{"formula": "In1 Ta3", "sg": "P4/mmm", "xc": "DFT-PBEsol", "volume [Å³/atom]": 18}
{"formula": "ordered In0.5Ga0.5As", "sg": "Cm", "xc": "PBEsol+D3(BJ)", "volume [Å³/atom]": 25}
{"formula": "Al4 As4 B1 Sb1", "sg": "I-4m2", "xc": "LAK", "volume [Å³/atom]": 23}
{"formula": "Al1 As2 B1", "sg": "R3m", "xc": "r2SCAN+D3(BJ)", "volume [Å³/atom]": 18}
{"formula": "Hf8Rh2AgAu", "sg": "I4/mmm", "case": "-1% biaxial strain in the (110) plane", "xc": "r2SCAN-L", "volume [Å³/atom]": 19}
{"formula": "orthorhombic tridymite (SiO2)", "sg": "C2221", "xc": "rigid-ion Morse (force field)", "volume [Å³/atom]": 15, "experimental value": "volume 15.08 Å³/atom (diffraction)"}
{"formula": "Bi1 F3 Fr2 H3 Rb1", "sg": "Fmm2", "xc": "DFT (r2SCAN)", "volume [Å³/atom]": 24}
{"formula": "zinc telluride", "xc": "SOGGA", "volume [Å³/atom]": 28, "experimental value": "volume 28.22 Å³/atom (diffraction)"}
{"formula": "As1 Bi1 Ca1 Mg1 Sr1", "sg": "Cmc2_1", "xc": "DFT-PBEsol", "volume [Å³/atom]": 30}
{"formula": "In2 Mg2 O5", "sg": "R3m", "xc": "DFT (LDA)", "volume [Å³/atom]": 13}
{"formula": "S2 Se1 Te1 Zn4", "sg": "Cm", "case": "uniaxial strain ε = +1.2% along [100]", "xc": "r2SCAN+D4", "volume [Å³/atom]": 22}
{"formula": "K1 Sb1 Sn1", "sg": "P3m1", "xc": "DFT-PBEsol", "volume [Å³/atom]": 36, "experimental value": "K1 Sb1 Sn1 (P63mc): volume 35.89 Å³/atom (diffraction)"}
{"formula": "Ag2 Ba1 S2 Se1 Si1 Te1", "sg": "Cm", "xc": "BLYP", "remark": "doubtful: this method may have relaxed the cell to another structure than the given one", "volume [Å³/atom]": 30}
{"formula": "aluminum nitride", "sg": "Fm-3m", "case": "(111) biaxial strain, ε = -0.5%", "xc": "MEAM (force field)", "volume [Å³/atom]": 8, "experimental value": "unstrained AlN (P63mc): volume 10.43 Å³/atom (diffraction)"}
{"formula": "Al1 As1 Ga3 P2 Sb1", "sg": "Pmm2", "xc": "AM05", "volume [Å³/atom]": 23}
{"formula": "Al1 Pd1 Y1 Zn2", "sg": "Imm2", "xc": "MACE-MPA-0 (machine-learned potential)", "volume [Å³/atom]": 19}
{"formula": "Hf1 Pt1 S1 Se3", "sg": "P3m1", "case": "(0001) biaxial strain, ε = +4.5%", "xc": "HSE06+D3", "volume [Å³/atom]": 24}
{"formula": "ordered GaP0.6As0.4", "sg": "I-4m2", "xc": "DFT-PBEsol", "volume [Å³/atom]": 21}
{"formula": "Au1 In4 Pt1 Sc6", "sg": "I4/mmm", "xc": "DFT (r2SCAN)", "volume [Å³/atom]": 21}
{"formula": "La2 O6 Sn1 Sr1", "sg": "R3", "xc": "SCAN+rVV10", "volume [Å³/atom]": 16}
{"formula": "ordered Hf0.5Ti0.5Ge", "sg": "R-3m", "xc": "hybrid DFT (HSE06)", "volume [Å³/atom]": 19}
{"formula": "BZO", "sg": "Cmmm", "xc": "DFT-PBEsol", "volume [Å³/atom]": 15, "experimental value": "BaZrO3 (Pm-3m): volume 14.73 Å³/atom (diffraction)"}
{"formula": "Gd2Cu2GeSn", "sg": "P-6m2", "xc": "DFT (r2SCAN)", "volume [Å³/atom]": 21}
{"formula": "N6 Zn1", "sg": "C2", "xc": "DFT (r2SCAN)", "volume [Å³/atom]": 14}
{"formula": "Pt5 W1", "sg": "P-62m", "xc": "DFT-PBEsol", "volume [Å³/atom]": 15}
{"formula": "Al1 Ga2 In1 Sb4", "sg": "P-42m", "case": "(001) biaxial strain, ε = -1%", "xc": "hybrid DFT (HSE06)", "volume [Å³/atom]": 30}
{"formula": "Co2 Yb1", "sg": "Fd-3m", "case": "(001) biaxial strain, ε = +1%", "xc": "DFT (LDA)", "remark": "doubtful", "volume [Å³/atom]": 13, "experimental value": "unstrained Co2 Yb1 (Fd-3m): volume 15.04 Å³/atom (diffraction)"}
{"formula": "B1 Nb1 Se1", "sg": "R-3m", "xc": "r2SCAN+D3(BJ)", "volume [Å³/atom]": 15}
{"formula": "Cl3 F1 N4 Th4", "sg": "Cm", "xc": "DFT-PBEsol", "volume [Å³/atom]": 22}
{"formula": "Pd3 S4 Se1 Te1", "sg": "R3", "xc": "r2SCAN+D3(BJ)", "volume [Å³/atom]": 19}
{"formula": "Cd4 Mg1 Se5 Te1 Zn1", "sg": "Cm", "case": "(001) biaxial strain, ε = -3%", "xc": "r2SCAN+SOC", "volume [Å³/atom]": 28}
{"formula": "Ca1 Cu1 F1 Te1", "sg": "P4/nmm", "xc": "SevenNet-0 (machine-learned potential)", "volume [Å³/atom]": 19}